Formula & Symmetry & Case & Theory & Theoretical band-gap energy [eV] & lab value \\
\hline
indium nitride & - & (10-10) surface, 12.3 Å film & TPSS & 0.21 & bulk InN (P63mc): band gap 0.7 eV (photoluminescence) \\
As3 Bi1 Ni4 P4 & P1 & - & DFT (r2SCAN) & 0.00 & - \\
Na3BS3 & C2/c & - & r2SCAN+D3(BJ) & 2.94 & - \\
lead fluoride & P41212 & (001) surface, 10.0 Å film & HSE06@PBE & 5.24 & bulk PbF2 (cubic, Fm-3m): band gap 5.0 eV \\
H2 Mg2 O3 & P-3m1 & sheet, 3 layers & PBE+D3(BJ) & 2.78 & - \\
As1 Bi1 Se2 Te1 & R3m & sheet, 2 layers & HSE06@PBE & 0.92 & - \\
copper & - & (0001) film, about 15 Å thick & DFT (PBE) & 0.00 & - \\
K2BrI & P4/mmm & (110) surface, 5.9 Å film & WC & 3.86 & - \\
bismuth oxyselenide & I4/mmm & (101) surface, 11.2 Å film & HSE06@PBE & 2.06 & - \\
rutile GeO2 & P42/mnm & (001) surface, 10.2 Å film & DFT (r2SCAN) & 1.36 & bulk GeO2 (rutile, P42/mnm): band gap 4.68 eV (10 K, optical absorption) \\
Pb3 S1 Te2 & P-3m1 & (10-10) surface, 11.7 Å film & HSE03 & 0.74 & - \\
In2 S1 Se1 & Cm & sheet, 1 layer & HSE06@PBE & 2.47 & - \\
Al1 N2 Sc1 & P3m1 & (11-20) surface, 6.7 Å film & DFT (LDA) & 2.36 & - \\
Hg2 I1 Na1 S1 & P4/mmm & - & DFT (r2SCAN) & 0.00 & - \\
Al2 N3 Y1 & P-3m1 & - & HSEsol & 1.64 & - \\
HZO & Cmmm & - & HSE06@PBE & 5.61 & - \\
ferroelectric orthorhombic hafnium oxide & - & (100) surface, 10.5 Å film & DFT (r2SCAN) & 4.57 & bulk HfO2 (phase not stated): band gap 5.8 eV (approximate) \\
bismuth tantalate & I41/amd & - & revPBE & 2.99 & BiTaO4 (P-1): band gap 3.06 eV (powder, UV-vis diffuse reflectance) \\
WRuN & P4/nmm & (100) surface, 7.1 Å film & DFT (r2SCAN) & 0.00 & - \\
AlIn3BP5 & Cm & - & DFT (PBE) & 0.41 & - \\
wurtzite silicon carbide & - & (10-10) surface, 13.3 Å film, hydrogen-capped & HSE06@PBE & 3.58 & bulk SiC (2H, P63mc): band gap 3.3 eV (298 K, indirect, approximate) \\
In4 S3 Se1 & Pm & - & HSE06@PBE & 1.94 & - \\
aluminum sulfide & R-3c & (10-11) surface, 5.0 Å film & r2SCAN+D4 & 2.39 & bulk Al2S3 (α, P61): band gap 4.1 eV (300 K) \\
Ti2CrN3 & P-3m1 & - & DFT (LDA) & 0.00 & - \\
Li2InGaO4 & P-3m1 & - & HSEsol & 3.41 & - \\
dicalcium silicide & Fm-3m & - & HSE06@PBE & 1.11 & Ca2Si (Pnma): band gap 0.9 eV (298 K, from conductivity slope or optical absorption edge, not stated which) \\
ST12 germanium & - & - & DFT (PBEsol) & 0.44 & - \\
Mo1 O4 W1 & Cm & sheet, 1 layer & DFT (PBE) & 1.16 & - \\
Hg2 S1 Se1 & P3m1 & - & HSE03 & 0.00 & - \\
zinc-blende SnC & F-43m & - & r2SCAN+rVV10 & 0.86 & - \\
Cd1 Mg3 Se4 & P-43m & - & WC & 1.78 & - \\
boron nitride & Fmm2 & sheet, 4 layers & DFT (r2SCAN) & 4.21 & BN (hexagonal, P63/mmc): band gap 5.9 eV (monolayer, 298 K, approximate value) \\